Computed values

LAK gives zinc-blende indium phosphide (F4̄3m) (ε_[111] = +2%, uniaxial) a V/N of 27.0 Å3/atom. As measured, unstrained InP (F-43m) has a volume of 25.27 Å³/atom (diffraction).

DFT (PBEsol) predicts that rock-salt calcium selenide (at 1 gigapascals) has a V/N of 24.8 Å3/atom.

rev-vdW-DF2 gives B1 zirconium carbide ((001) plane strained biaxially by +1.5%) a V/N of 13.2 Å3/atom. In experiments on unstrained ZrC (Fm-3m), the volume is 12.98 Å³/atom (298 K, diffraction).

r2SCAN meta-GGA gives β-NiZn (Pm-3m) a V/N of 11.6 Å3/atom. Experimentally, NiZn (Pm-3m) has a volume of 12.30 Å³/atom (diffraction).